DFT results

According to PBEsol, tetragonal CuMnSb [I4̄m2] (uniaxial strain ∥ [001]: -2%) has an atomic volume of 17.7 Å³/atom.

According to PBEsol, monoclinic W₃ReO₁₂ [Cm] (at p = 5 GPa) has an atomic volume of 13.4 Å³/atom.

At the PBE0 level, monoclinic Hf₂ZrGeO₈ [Cm] shows a calculated direct band gap of 6.321 eV.

According to PBEsol, hexagonal HfMoN₂ [P6̄m2] (uniaxial strain ∥ [11̄00]: -0.8%) has an atomic volume of 12.3 Å³/atom.

At the PBE level, cubic Hf₃TiN₄ [Pm3̄m] (uniaxial strain ∥ [111]: +1%) shows a DOS within ~0.2 eV of E_F of 0.398 states/eV per atom, an energy relative to the unstrained structure of 0.927 meV atom⁻¹ and a tension-positive uniaxial stress of 3.157 GPa.

At the PBE+D3(BJ) level, rhombohedral Ga₂TeSe [R3m] (at p = 8 GPa) shows a dilatation ΔV/V of -14.79 %.

According to PBE, hcp aluminium [P6₃/mmc] has an atomic volume of 16.6 Å³/atom. When Al (Fm-3m) is measured, the volume is 16.41 Å³/atom (diffraction).

At the rVV10 level, WSnTe4 [P3m1] shows a formation energy from the elements of 0.16 eV atom⁻¹.